Task: estimate the r²SCAN result for rhombohedral scandium orthoaluminate in R3m.
Answer: cell volume per atom 10.0 Å³ per atom
In the lab, ScAlO3 (Pnma) shows a volume of 9.30 Å³/atom (293 K, diffraction).

Task: estimate the PBEsol result for triclinic SnGeSb2Te5 in P1 (P1 order with 56% unlike pairs).
Answer: cell volume per atom 31.0 Å³ per atom

Task: estimate the r²SCAN result for orthorhombic BaSrZr2O6 in Amm2 (+3.6% biaxial strain in the (001) plane) (remark: doubtful).
Answer: orientationally averaged effective hole mass (harmonic average) 1.329 m0

Q: What does MACE-MPA-0 (machine-learned potential) give for trigonal MgZnO2 in P3m1?
A: The cell volume per atom is 12.3 Å³ per atom.

Q: What does GW (G₀W₀@PBE) give for trigonal ZrSSe in P3m1?
A: The calculated E_gap is 1.09 eV.
In experiments on ZrSSe (P-3m1), the band gap is 1.46 eV (single crystal, n-type, approximate).

Q: What does PBE give for Ta2Nb3N5 in P-6m2 (-0.75% biaxial strain in the (0001) plane)?
A: The a-axis lattice constant is 2.935 angstrom, the lattice parameter c is 14.48 angstrom, the crystal density is 10.92 g/cm³, the average nearest-neighbour interatomic distance is 2.226 angstrom, the shortest Nb nearest-neighbour distance is 2.228 angstrom and the longest Nb bond length in the first coordination shell is 2.236 angstrom.

Task: estimate the PBE+rVV10L result for monoclinic Ge5Si11 in Pm.
Answer: average electron effective mass 0.27 m0

Task: estimate the HSE06@PBE result for orthorhombic HfMoO5 in Pmn21 (-1.2% uniaxial strain along [010]).
Answer: calculated E_gap 2.37 eV